## Mg4S3O5 (R3)
PBEsol results
compression modulus: 95 GPa

## Nb7Au (P4/mmm), at 16 GPa
PBEsol results
V/N: 16 A^3/atom

## Ru2N (R-3m), at 8 GPa
PET-OMat-S (machine-learned potential) results
V/N: 11 A^3/atom

## pyrite iron disulfide (Pa-3), at 15 GPa
r2SCAN results
V/N: 12 A^3/atom
measured: FeS2 (Pa-3) at ambient pressure: volume = 13.24 Å³/atom (diffraction)

## CdPbSSe (R3m)
PBEsol results
remark: without LO-TO splitting
highest-frequency Γ mode without LO–TO splitting: 227 1/cm

## Zn2Cd2SeTe3 (Amm2)
WC results
calculated band gap: 0.3 eV

## TaRh7 (Fm-3m)
PBEsol results
compression modulus: 292 GPa

## Hf2Zr2CN3 (Pmm2)
HSE06 results
density of electronic states g(E) within roughly 0.2 eV on either side of the Fermi level: 0.251 states/eV per atom